{"formula": "Sb2STe2", "sg": "R3m", "case": "ε_biaxial = +1.2%, strain plane (0001)", "xc": "PBEsol+D3", "calculated largest energy gap near the Fermi level [eV]": 0.379, "calculated electronic gap between occupied and empty levels [eV]": 0.379}
{"formula": "double perovskite Sr2AlTaO6", "sg": "Fm-3m", "case": "point defect Cu_Ta, 25% Cu doping", "xc": "HISS", "calculated largest energy gap near the Fermi level [eV]": 4.283, "calculated electronic gap between occupied and empty levels [eV]": 1.770}
{"formula": "HoAu2", "sg": "I4/mmm", "measured": "ordered moment 6.4 μB (for Ho, neutron powder diffraction)", "xc": "PBEsol+SOC", "largest single-site spin moment (m_max) [Bohr magnetons]": 3.488, "largest absolute orbital contribution to an atom's magnetic moment [Bohr magnetons]": 3.593}
{"formula": "Pd2Pt3Te", "sg": "C2/m", "xc": "r2SCAN", "bulk modulus B_0 [GPa]": 184}
{"formula": "LaTiO3", "sg": "C2/m", "case": "(001) surface, 17.5 Å film", "xc": "PBEsol", "work function φ [eV]": 2.6}
{"formula": "Sr2MgAu4Ge3", "sg": "P-4m2", "xc": "r2SCAN+rVV10", "density of electronic states g(E) within roughly 0.4 eV on either side of the Fermi level [states/eV per atom]": 0.381}
{"formula": "Na2CdSTe", "sg": "P3m1", "xc": "PBEsol", "harmonic average of the effective mass of holes over crystal directions [m0]": 0.326, "Hill shear modulus [GPa]": 13.97, "Hill-averaged Young's modulus [GPa]": 35.94, "C11 [GPa]": 55.70, "C12 [GPa]": 27.95}
{"formula": "TiF", "sg": "R-3m", "case": "sheet, 1 layer", "xc": "r2SCAN+D3(BJ)", "nearest-neighbor distance averaged over all atoms [Å]": 2.095, "thickness excluding van der Waals radii [Å]": 4.595, "length of lattice vector a [Å]": 2.940}
{"formula": "Zr4Pt2Pd2Al3Ga", "sg": "Imm2", "xc": "PET-OMAD-S (machine-learned potential)", "v_t (polycrystal) [km/s]": 2.247, "Θ_D (elastic) [K]": 293.4}
{"formula": "K2LiAlH6", "sg": "Fm-3m", "case": "point defect Ba_K, 1 out of 8", "xc": "HSE06", "remark": "doubtful: it includes the strain energy of another functional's geometry", "substitutional energy [eV]": 0.1}
{"formula": "WAs2(010) surface", "sg": "C2/m", "case": "9.9 Å thick film", "xc": "LDA", "work function φ [eV]": 4.8}
{"formula": "LaTi2O6", "sg": "I-42m", "case": "point defect Sr_La, 1 out of 4", "xc": "PBEsol", "substitutional energy [eV]": 3.2}